{"formula": "In3Ga3Sb4As2", "sg": "P3m1", "xc": "GGA-PBEsol", "lowest optical phonon at the zone centre (negative if imaginary) [cm⁻¹]": 24.73, "mean lattice thermal conductivity at 300 K [W/(m K)]": 7.079, "lattice thermal conductivity across the c axis at 300 K [W/(m K)]": 7.961, "mean lattice thermal conductivity at 300 K with a single isotope of each element [W/(m K)]": 7.127}
{"formula": "orthorhombic WGa", "sg": "No. 63", "xc": "GGA-PBEsol", "density of states within about 0.2 eV of the Fermi level [states/eV per atom]": 0.659, "mean Fermi velocity [10⁵ m/s]": 4.349}
{"formula": "hexagonal HfPtSi", "sg": "No. 189", "xc": "r²SCAN", "density [g/cm³]": 13.85, "mean distance to the nearest neighbour [Å]": 2.556, "lattice constant a [Å]": 6.547, "lattice constant c [Å]": 3.892, "shortest distance from Pt to another atom [Å]": 2.455}
{"formula": "orthorhombic W2RuNi", "sg": "No. 25", "case": "+2% uniaxial strain along [001]", "xc": "HSE", "mean Fermi velocity [10⁵ m/s]": 4.249, "energy relative to the unstrained cell [meV/atom]": 6.297, "uniaxial stress, positive in tension [GPa]": 7.240}
{"formula": "orthorhombic ordered Ba2Sb0.75As0.25", "sg": "No. 38", "xc": "GAM", "formation energy [eV per atom]": -0.53}
{"formula": "trigonal MgLaPt2P2", "sg": "No. 164", "xc": "PET-OMat-S (machine-learned potential)", "formation energy [eV per atom]": -1.06}
{"formula": "orthorhombic Ca2IrCuN2", "sg": "No. 47", "xc": "MACE-MPA-0 (machine-learned potential)", "formation energy [eV per atom]": -0.54}
{"formula": "CrGa2", "sg": "P6/mmm", "xc": "r²SCAN", "density [g/cm³]": 6.843, "mean distance to the nearest neighbour [Å]": 2.618, "lattice constant a [Å]": 4.310, "lattice constant c [Å]": 2.887, "mean distance from the Ga site to its 3 nearest neighbours [Å]": 2.489}
{"formula": "tetragonal Ti3AuAl2", "sg": "No. 123", "case": "on the lattice of Ti3CuAl2", "xc": "GGA-PBEsol", "mean distance to the nearest neighbour [Å]": 2.745, "mean distance from the Au site to its 12 nearest neighbours [Å]": 2.798}
{"formula": "orthorhombic La2Pt2O3N", "sg": "No. 69", "xc": "r²SCAN+rVV10", "formation energy [eV per atom]": -1.72}
{"formula": "tetragonal V5Mo2", "sg": "No. 139", "case": "at 10 GPa", "xc": "r²SCAN", "calculated band gap [eV]": 0.00}
{"formula": "orthorhombic V2Fe", "sg": "No. 63", "case": "on the lattice of Ti2Fe", "xc": "LDA", "calculated band gap [eV]": 0.00}
{"formula": "Cs3NaMoWO8", "sg": "P3m1", "case": "+0.5% biaxial strain in the (0001) plane", "xc": "RS-DDH", "calculated smallest direct gap [eV]": 7.971}
{"formula": "tetragonal IrIn6", "sg": "No. 123", "case": "-3% biaxial strain in the (001) plane", "xc": "GGA-PBEsol", "lowest optical phonon at the zone centre (negative if imaginary) [cm⁻¹]": 11.92}
{"formula": "monoclinic K6Hg3O", "sg": "No. 12", "xc": "GGA-PBEsol", "density of states within about 0.2 eV of the Fermi level [states/eV per atom]": 0.526}
{"formula": "trigonal ScAgS2", "sg": "No. 156", "xc": "GGA-PBEsol", "remark": "without LO-TO splitting", "highest zone-center phonon [cm⁻¹]": 355}
{"formula": "cubic AgZnIn", "sg": "No. 216", "xc": "PET-OMAD-S (machine-learned potential)", "volume [Å³ per atom]": 20.7}
{"formula": "monoclinic La2PdZn2", "sg": "No. 12", "xc": "GGA-PBEsol", "lattice constant a [Å]": 6.756, "lattice constant b [Å]": 9.633, "lattice constant c [Å]": 4.616, "density [g/cm³]": 7.798, "mean distance to the nearest neighbour [Å]": 2.743, "mean distance from La to its 15 nearest neighbours [Å]": 3.390}
{"formula": "cubic BaWF6", "sg": "No. 225", "case": "-2% uniaxial strain along [001]", "xc": "SevenNet-l3i5 (machine-learned potential)", "volume [Å³ per atom]": 24.3}
{"formula": "cubic V6SnSb", "sg": "No. 200", "xc": "PET-OMat-S (machine-learned potential)", "lowest optical phonon at the zone centre (negative if imaginary) [cm⁻¹]": 94.48}
{"formula": "La2Zr3Zn2", "sg": "R3m", "xc": "HSE", "calculated band gap [eV]": 0.00}
{"formula": "Ti3FeIrGa3", "sg": "P-6", "xc": "AM05", "remark": "doubtful: it includes the strain energy of another functional's geometry", "energy of mixing from Ti3Ir2Ga3 and Ti3Fe2Ga3 in the P-62m structure [meV/atom]": -12.11}
{"formula": "monoclinic Ti2MoGa2", "sg": "No. 12", "xc": "PET-MAD-S 1.6 (machine-learned potential)", "volume [Å³ per atom]": 15.5}
{"formula": "monoclinic Y3AlHf2N4", "sg": "No. 8", "xc": "rVV10", "longitudinal speed of sound in a polycrystal [km/s]": 5.051, "transverse speed of sound in a polycrystal [km/s]": 2.673, "elastic Debye temperature [K]": 353.8}
{"formula": "orthorhombic Sc4CS3", "sg": "No. 65", "xc": "GGA-PBEsol", "elastic Debye temperature [K]": 614.7}
{"formula": "orthorhombic Ba2Sr2O3", "sg": "No. 35", "xc": "HSE", "volume [Å³ per atom]": 28.9}
{"formula": "trigonal BaMgAsH", "sg": "No. 156", "xc": "GLLB-SC", "hole mass (harmonic mean over directions) [m_e]": 0.727}
{"formula": "cubic SrAg5", "sg": "No. 216", "case": "at 0.5 GPa", "xc": "r²SCAN", "lowest optical phonon at the zone centre (negative if imaginary) [cm⁻¹]": 49.97}
{"formula": "Cu2Sb-type manganese aluminum germanide", "sg": "No. 129", "case": "+2% uniaxial strain along [001], other dimensions held", "xc": "WC", "magnetic moment [μB per atom]": 0.71, "experimental value": "unstrained MnAlGe (Cu2Sb type, P4/nmm): saturation moment per atom 0.567 μB"}
{"formula": "Ca2LaAlN", "sg": "P4/mmm", "xc": "r²SCAN", "density of states within about 0.2 eV of the Fermi level [states/eV per atom]": 0.934, "Drude plasma energy (mean over directions) [eV]": 3.000, "Drude plasma energy (in the basal plane) [eV]": 2.938, "Drude plasma energy (along c) [eV]": 3.120, "resistivity times mean free path, ρλ (mean over directions) [10⁻¹⁶ Ω m²]": 18.02, "resistivity times mean free path, ρλ (in the basal plane) [10⁻¹⁶ Ω m²]": 20.83}
{"formula": "NiPtF6", "sg": "R-3", "case": "+1.5% biaxial strain in the (10-10) plane", "xc": "r²SCAN", "volume [Å³ per atom]": 12.1, "experimental value": "unstrained NiPtF6 (R-3): volume 12.00 Å³/atom (diffraction)"}
{"formula": "monoclinic Cs4AuHCl2", "sg": "No. 10", "xc": "MACE-MPA-0 (machine-learned potential)", "formation energy [eV per atom]": -1.15}